Computed values

At the rVV10 level, monoclinic PbMnBr2I2 [C2/m] shows a Hill-averaged shear modulus G_H of 9.16 GPa, a VRH Young's modulus of 23.80 GPa, a maximum site-projected spin moment of 4.486 μ_B and a ν_VRH of 0.299.
According to DFT-r2SCAN, Ti3RuCd2 [P4/mmm] has a N(E) within ~0.4 eV of E_F of 0.720 states/eV per atom, an electron spin polarization in an energy window around E_F of -5.24 % and a maximum site-projected spin moment of 0.987 μ_B.
At the DFT-r2SCAN level, RbNaMgSe2 [I-4m2] shows a density of 3.329 g/cm³, an average nearest-neighbor distance of 2.919 Å, a lattice parameter a of 4.490 Å, a unit-cell edge length c of 14.38 Å and a mean distance d_avg of the 4 nearest atoms from the Mg site of 2.697 Å.
At the r2SCAN+D3(BJ) level, Rb2CaMgBi2 [P-4m2] shows a directional harmonic mean hole mass ⟨1/m_h*⟩⁻¹ of 0.741 mₑ.
At the r2SCAN+rVV10 level, tetragonal HfTiMnCo intermetallic [P4mm] shows a volume per atom of 14.0 Å3/atom.
According to DFT-HSE06, cubic zirconium iridium phosphide ZrIrP [F-43m] has a calculated E_g of 1.59 eV.
At the r2SCAN+rVV10 level, trigonal Zr3S4Te2 [P-3m1] ((0001) plane strained biaxially by -0.5%) shows a lattice strain perpendicular to the (0001) planes of 0.247 %.
At the DFT-r2SCAN level, rhombohedral potassium zinc phosphide K4ZnP2 [R-3m] shows a volume per atom of 34.1 Å3/atom. In the lab, K4ZnP2 (R-3m) shows a volume of 34.53 Å³/atom (diffraction).
At the MEAM (force field) level, B2 NiMn [Pm-3m] (+1.5% uniaxial strain along [001]) shows a lowest zone-centre optic mode frequency (negative when imaginary) of 309.1 cm^-1.
At the DFT-PBEsol level, orthorhombic La2InSn3Al4 intermetallic [Amm2] (same cell size and shape as La2InGa3Al4) shows a N(E) within ~0.2 eV of E_F of 0.470 states/eV per atom.
According to PET-OMat-S (machine-learned potential), Ni2Si3 [P63/mmc] has a Hill-averaged shear modulus G_H of 57.81 GPa, a VRH Young's modulus of 153.9 GPa, a single-crystal elastic constant C11 of 217.1 GPa, a single-crystal elastic constant C12 of 157.7 GPa, a single-crystal elastic constant C13 of 79.16 GPa and a single-crystal elastic constant C33 of 304.5 GPa.
At the PET-MAD-S 1.6+D3(BJ) (machine-learned potential) level, YAgTe2 [P3m1] shows a volume per atom of 31.1 Å3/atom.
At the DFT-PBEsol level, hexagonal magnesium cadmium zinc sulfide MgCdZnS3 [P63mc] shows a volume per atom of 22.1 Å3/atom.
At the DFT-r2SCAN level, Au4Mg3In5 [P-43m] shows a volume per atom of 22.6 Å3/atom.
According to DFT-r2SCAN, tetragonal Au2CuSn intermetallic [P4/mmm] has a volume per atom of 17.4 Å3/atom.
According to AM05, tetragonal Sc3ZrCu2 intermetallic [P4/mmm] ((001) plane strained biaxially by +2.4%) has a volume per atom of 19.1 Å3/atom.